Calculated properties

Compound & Space group & System & experiment & Theory & Remark & Result \\
\hline
Ga$_5$AlAs$_3$Sb$_3$ & R3, No. 146 & - & - & MS2 & - & mean density of states in a window of roughly ±0.4 eV centred on E$_F$ 0.031 states/eV per atom \\
alpha-cristobalite GeO2 & P41212 & (001) surface, 9.1 Å film & - & SCAN & doubtful: it includes the strain energy of another functional's geometry & surface energy γ 1.7 J/m² \\
Fe3Pt2Pd3Ni4 & P2/m & - & - & PET-OMat-S (machine-learned potential) & - & polycrystalline shear modulus in the Voigt-Reuss-Hill approximation 79.23 GPa; Hill Young's modulus E$_H$ 202.2 GPa \\
BaAu$_2$PbO$_4$ & C2/m, No. 12 & (010) facet, 3.8 Å thick layer & - & r²SCAN & doubtful: it includes the strain energy of another functional's geometry & surface energy γ 0.4 J/m² \\
W2MoSi6 & C222 & (001) surface, 13.2 Å film & - & GGA-PBEsol & - & vacuum work function 4.3 eV \\
Na$_2$Zn$_2$O$_3$ & P2$_1$/c, No. 14 & neutral vacant oxygen site (3-fold site), pure-element reservoirs, 28-atom supercell & - & r²SCAN & - & energy of formation 4.0 eV \\
BiVO$_4$ & Pbcn, No. 60 & neutral vacant oxygen site (2-fold site), pure-element reservoirs, 48-atom supercell & - & GGA-PBE & - & energy of formation 4.2 eV \\
TaNbS$_4$ & P2/m, No. 10 & - & - & optB88-vdW & - & mean density of states in a window of roughly ±0.4 eV centred on E$_F$ 0.527 states/eV per atom; maximum zone-centre phonon frequency ω$_{max}$ of the modelled cell 371.5 1/cm; formation energy referenced to the P$\bar{3}$m1 phases of TaS$_2$ and NbS$_2$ -2.505 meV/atom \\
La$_3$LuO$_6$ & Cm, No. 8 & - & - & r²SCAN & - & ΔE$_f$ -3.7 eV atom⁻¹ \\
CsICl$_2$ & R$\bar{3}$m, No. 166 & (10$\bar{1}$0) facet, 7.2 Å thick layer & - & DFT-LDA & doubtful: it includes the strain energy of another functional's geometry & surface energy γ 0.2 J/m² \\
HfZr$_2$TiO$_8$ & I$\bar{4}$, No. 82 & - & - & CHGNet 0.3.0+D3(BJ) (machine-learned potential) & doubtful: the cell and its end members may not have kept one structure & formation energy referenced to the I41/a phases of HfZrO$_4$ and ZrTiO$_4$ -0.138 meV/atom \\
Ti$_3$Hf$_2$C$_2$N$_3$ & I4/mmm, No. 139 & - & - & DFT-LDA & doubtful: it includes the strain energy of another functional's geometry & ΔE$_f$ -1.8 eV atom⁻¹ \\
HfSSe & P3m1, No. 156 & neutral vacant hafnium site, biaxially strained by +1.5% in the (0001) plane, cell of 27 atoms & - & PBE0@PBE & - & calculated maximum gap around the Fermi energy 2.605 eV; calculated highest occupied to lowest unoccupied eigenvalue gap 2.605 eV \\
GeSc$_2$TiO$_6$ & R3, No. 146 & - & - & MACE-MPA-0 (machine-learned potential) & - & ΔE$_f$ -3.0 eV atom⁻¹ \\
Pb$_5$S$_3$Se$_2$ & C2/m, No. 12 & neutral vacant sulfur site (site 1 of 2), supercell of 30 atoms & - & DFT-LDA & - & calculated highest occupied to lowest unoccupied eigenvalue gap 0.215 eV \\
Sn$_4$S$_5$Se$_3$ & - & nanosheet & - & revPBE & doubtful & EA 5.1 eV \\
chalcopyrite LiGaTe$_2$ & I$\bar{4}$2d, No. 122 & (110) facet, 9.1 Å thick layer & - & HSEsol & - & EA 3.7 eV \\
RuIr & P4/mmm, No. 123 & (110) facet, 9.5 Å thick layer & - & GGA-PBEsol & - & surface energy γ 3.5 J/m² \\
GaAlO3 & Cm & N substituting for O (next to 3 Ga), 5.56% N & - & GGA-PBEsol & - & cell spin magnetic moment 1 μ_B; maximum site-projected spin moment 0.548 μ_B \\
vulcanite (CuTe) & - & nanosheet, layer count 4 & - & PBE+D3(BJ) & - & average nearest-neighbor distance 2.597 Å; thickness between the outermost atoms 24.45 Å; average interlayer spacing 6.838 Å \\
Te & P3$_1$21, No. 152 & - & volume 33.77 Å³/atom (diffraction) & GGA-PBEsol & - & volume 32 A^3/atom \\
Hf$_2$ZrCN$_2$ & P$\bar{3}$m1, No. 164 & neutral oxygen at an interstitial site, supercell of 24 atoms & - & rSCAN & - & mean density of states in a window of roughly ±0.4 eV centred on E$_F$ 0.183 states/eV per atom \\
HfTi$_3$O$_8$ & C222, No. 21 & chlorine replacing oxygen (site 2 of 3), 1 in every 24 substituted & - & GGA-PBEsol & - & substitutional energy 3.1 eV \\
NbS2Cl2 & C2/m & sheet, 1 layer & - & rev-vdW-DF2 & - & ionization energy 5.8 eV \\
BiInS$_3$ & P2$_1$/m, No. 11 & - & BiInS3 (Pnma): band gap 1.3 eV (film, 500 nm, optical absorption) & HSE06@PBE & - & calculated direct band gap 2.241 eV \\
In$_3$Al$_2$As$_5$ & R3m, No. 160 & (11$\bar{2}$0) facet, 4.2 Å thick layer & - & HSE03 & - & ionization energy 5.7 eV \\
Ru2PtNi & P3m1 & - & - & PET-OMat-S (machine-learned potential) & - & ΔE$_f$ 0.0 eV atom⁻¹ \\
rock salt ScN & - & - & Debye temperature 721 K & r2SCAN+D3(BJ) & - & polycrystalline longitudinal sound velocity 10.16 km s⁻¹; polycrystalline shear wave velocity 6.314 km s⁻¹; elastic Debye temperature θ$_D$ 925.0 K \\
Al3In2GaSe6 & - & sheet & - & r²SCAN & doubtful & ionization energy 6.1 eV \\
CoCu & R$\bar{3}$m, No. 166 & - & - & EAM (force field) & without LO-TO splitting & highest-frequency Γ mode without LO–TO splitting 300 1/cm \\
Al$_4$Zr$_2$C$_5$ & R$\bar{3}$m, No. 166 & - & - & r2SCAN+SOC & - & mean density of states in a window of roughly ±0.4 eV centred on E$_F$ 0.144 states/eV per atom \\
InGa$_2$AlO$_6$ & R3, No. 146 & cadmium replacing aluminum, 1 in every 4 substituted & - & LAK & - & cell spin magnetic moment 1 μ_B; maximum site-projected spin moment 0.131 μ_B \\